[HISS] CaRh₂GaSi (space group P4/nmm), (100) surface, 8.2 Å film: work function = 3.89 eV
[HSEsol] BaCa₂Mg, film with its surfaces parallel to the (110) planes, about 12 Å thick (on the ordered crystal's own axes), with La for the outermost Ca (remark: doubtful): density of states within about 0.2 eV of the Fermi level = 0.975 states/eV per atom
[rev-vdW-DF2] BaCu₂InS₄ (space group I4̄2m), gallium dopant on an indium site, 1 in 4: density of states within about 0.4 eV of the Fermi level = 0.365 states/eV per atom
[DFT-LDA] Cu₂HgGeSSe₃ (space group Cm) (remark: doubtful: it includes the strain energy of another functional's geometry): formation energy = -0.28 eV/atom
[LAK] CdSn5Se6 (space group C2/m), (010) surface, 18.8 Å film: ionization potential = 4.37 eV
[HSE06 hybrid DFT] Ta₂Nb₂C₃ (space group R3̄m), (101̄1) surface, 10.7 Å film (remark: doubtful: it includes the strain energy of another functional's geometry): surface energy = 3.21 J/m2
[r2SCAN meta-GGA] LiLa₂FeO₆ (space group R3̄), neutral iron-on-lithium antisite, 40-atom cell (remark: not the ground state): mean outward shift of the defect site's first shell of neighbours = -0.157 Å, largest shift of a host atom = 0.226 Å
[DFT-LDA] Cs₄F₃Br (space group Pmmm): volume = 29.4 Å³/atom
[HSE06 hybrid DFT] BaCoTaO₅ (space group C2/c): computed band gap = 2.40 eV
[r2SCAN+SOC] Ba₃Zn₄Ge₂ (space group C2/m), (010) surface, 8.8 Å film (remark: doubtful: it includes the strain energy of another functional's geometry): surface energy = 0.73 J/m2
[HSE06 hybrid DFT] AgZnInSe₃ (space group Cm), (010) surface, 4.1 Å film: computed band gap = 2.47 eV
[rev-vdW-DF2] powellite (CaMoO₄) (remark: doubtful: it includes the strain energy of another functional's geometry): formation energy = -2.77 eV/atom [measured: formation enthalpy -1546 kJ/mol (298 K, Kubaschewski's thermochemical tables)]
[HSE06 hybrid DFT] Sc2AgGa (space group Fm-3m), neutral Sc-on-Ga antisite, 32-atom cell, from the pure elements (remark: doubtful: it includes the strain energy of another functional's geometry): formation energy = 2.99 eV
[r2SCAN meta-GGA] SrLa₂Cu₄Ag₂ (space group Amm2): mean distance from Ag to its 3 nearest neighbours = 2.619 Å
[DFT (PBEsol)] PdCo2Ta4Se12, neutral Ta-on-Co antisite in a sheet, 38-atom cell (remark: doubtful): work function = 4.86 eV
[r2SCAN meta-GGA] Li₂CaAg₂As₂ (space group R3̄m), (112̄0) surface, 11.0 Å film: electron affinity = 4.18 eV
[MACE-MPA-0 (machine-learned potential)] half-Heusler TiPtGe (space group F4̄3m), scandium dopant on a platinum site, 1 in 8: substitution energy = 4.39 eV
[r2SCAN meta-GGA] Ge₉Si₅ (space group Cm), tin dopant on a silicon site (site 2 of 5), 1 in 15: substitution energy = 0.31 eV
[DFT (PBEsol)] InAl₃P₄ (space group P4̄m2), neutral phosphorus self-interstitial, 64-atom cell, from the pure elements: formation energy = 2.98 eV
[r2SCAN meta-GGA] LaRhPdSbAs (space group P4/nmm): volume = 20.7 Å³/atom
[r2SCAN meta-GGA] CsKNa₂Te₂ (space group P3̄m1), (101̄0) surface, 4.6 Å film: computed band gap = 1.32 eV
[r2SCAN meta-GGA] Zr₃Pd₄P₄ (space group Immm), selenium dopant on a phosphorus site (8-fold site), 1 in 12: substitution energy = 0.47 eV
[PET-OMAD-S+D3(BJ) (machine-learned potential)] RhAsTe (space group Pca2₁): volume = 18.9 Å³/atom
[r2SCAN meta-GGA] Ag2HgGeS2Se2 (space group C2), Ga substituting for Hg, 1 in 4: lattice constant a = 13.22 Å, lattice constant b = 5.708 Å, lattice constant c = 5.736 Å, mean distance from the doped site to its 4 nearest neighbours = 2.420 Å, change in volume per atom = -0.644 %
[r2SCAN+rVV10] Ni₃Cu₄ (space group C2/m): density of states within about 0.2 eV of the Fermi level = 0.738 states/eV per atom, spin polarisation near the Fermi level = -49.53 %, largest spin moment on one atom = 0.509 μB
[r2SCAN meta-GGA] In3Al3P5As (space group P1), Si substituting for In (site 2 of 3), 1 in 6 (remark: doubtful): net spin moment of the cell = 0.444 μB, largest spin moment on one atom = 0.075 μB
[PET-OMat-S (machine-learned potential)] MnBiS₂Br (space group C2/m), (100) surface, 6.2 Å film (remark: not the ground state): surface energy = 0.35 J/m2
[bond-order (force field)] Cd₄Se₃Te (space group R3m), (112̄0) surface, 10.9 Å film: surface energy = 0.67 J/m2
[r2SCAN+D3(BJ)+SOC] TaNbCu₂Al₂ (space group Amm2), neutral aluminum-on-copper antisite (site 2 of 3), 36-atom cell, from the pure elements: formation energy = -0.08 eV
[PBEsol+SOC] BaSr₂CrF₈ (space group P1̄): magnetic moment = 0.33 μB/atom
[DFT (PBEsol)] HfZrCSb (space group P3̄m1), (112̄0) surface, 5.1 Å film: density of states within about 0.2 eV of the Fermi level = 0.586 states/eV per atom
[HSE06 hybrid DFT] SrSnF₆ (space group P312), neutral fluorine vacancy defect, 24-atom cell, from the pure elements (remark: doubtful: it includes the strain energy of another functional's geometry): formation energy = 4.96 eV